We ran DFT (r2SCAN) on hexagonal BaGe3Rh6Si (P-6m2) and found that its energy of formation is -0.71 eV per atom.
When monoclinic GeNpSe3Tl (P21/m) is calculated with r2SCAN+rVV10, the energy of formation is -0.94 eV per atom.
When cubic AmNbO6Ra2 (Fm-3m) is calculated with DFT (r2SCAN), the energy of formation is -3.12 eV per atom.
We ran DFT (r2SCAN) on cubic K2NpO6Pa (Fm-3m) and found that its energy of formation is -3.17 eV per atom.
When Pd5SnBi (P4/mmm) is calculated with DFT (r2SCAN), the energy of formation is -0.36 eV per atom.
We ran DFT (r2SCAN) on orthorhombic In5Pd6Zn (Immm) and found that its energy of formation is -0.56 eV per atom.
We ran r2SCAN+U+rVV10 on triclinic Br8Co2MgRb (P-1) and found that its energy of formation is -1.01 eV per atom.
We ran r2SCAN+rVV10 on Cs2ReCl6 (Fm-3m) and found that its energy of formation is -1.72 eV per atom.
We ran DFT (r2SCAN) on tetragonal FeHf4P (P4/mcc) and found that its energy of formation is -0.52 eV per atom.
When Ti4Mn3Ir (Pmmm) is calculated with DFT (r2SCAN), the energy of formation is -0.39 eV per atom.
We ran DFT (r2SCAN) on rhombohedral Ga3Y (R-3m) and found that its energy of formation is -0.57 eV per atom.
We ran r2SCAN+rVV10 on C20H22CuO4 (P-1) and found that its energy of formation is -0.18 eV per atom.
When La2Mn2Cu15 (R-3m) is calculated with DFT (r2SCAN), the energy of formation is -0.09 eV per atom.
We ran r2SCAN+rVV10 on monoclinic ordered Rb0.5K1.5AgSb (Pm) and found that its energy of formation is -0.47 eV per atom.
When orthorhombic CuLi2S4Ta (Pmn21) is calculated with DFT (r2SCAN), the energy of formation is -1.12 eV per atom.
When tetragonal ordered SrIn0.5Al0.5 (P4/mmm) is calculated with DFT (r2SCAN), the energy of formation is -0.32 eV per atom.
We ran DFT (r2SCAN) on monoclinic CrF8Na2 (C2/m) and found that its energy of formation is -2.43 eV per atom.
When monoclinic AuBaLiS2 (P2/c) is calculated with r2SCAN+rVV10, the energy of formation is -1.44 eV per atom.
We ran r2SCAN+U on cubic Ba2NiO6Pu (Fm-3m) and found that its energy of formation is -2.70 eV per atom.
We ran r2SCAN+rVV10 on rhombohedral BiPt4Te8 (R-3m) and found that its energy of formation is -0.28 eV per atom.
When hexagonal GeN2Y3 (P63/mmc) is calculated with DFT (r2SCAN), the energy of formation is -1.53 eV per atom.
When MgPdPt3 (P21/m) is calculated with DFT (r2SCAN), the energy of formation is -0.43 eV per atom.
When hexagonal Ir6TiW (P-6m2) is calculated with DFT (r2SCAN), the energy of formation is -0.60 eV per atom.
When CaZn6 (Pnma) is calculated with DFT (r2SCAN), the energy of formation is -0.22 eV per atom.
We ran DFT (r2SCAN) on monoclinic O4TaY (P21/c) and found that its energy of formation is -3.54 eV per atom. Experimentally, O4TaY (M' monoclinic, P2/c) has a formation enthalpy of -2067 kJ/mol (powder, 298 K, oxide melt solution calorimetry with literature oxide enthalpies).
When monoclinic C16H8F4N2 (C2/c) is calculated with r2SCAN+rVV10, the energy of formation is -0.22 eV per atom.
We ran DFT (r2SCAN) on tetragonal Ce5Mg41 (I4/m) and found that its energy of formation is -0.05 eV per atom.
We ran DFT (r2SCAN) on trigonal DyGdO4Rb2 (P-3m1) and found that its energy of formation is -2.92 eV per atom.
We ran DFT (r2SCAN) on tetragonal CeN5Y4 (I4/m) and found that its energy of formation is -1.90 eV per atom.
When monoclinic Cl9Cs3Pu2Tl (C2/m) is calculated with r2SCAN+U, the energy of formation is -2.20 eV per atom.
When monoclinic AuMgRh (Cm) is calculated with DFT (r2SCAN), the energy of formation is -0.36 eV per atom.
We ran r2SCAN+rVV10 on monoclinic Br8InPuTl2 (P2/m) and found that its energy of formation is -1.24 eV per atom.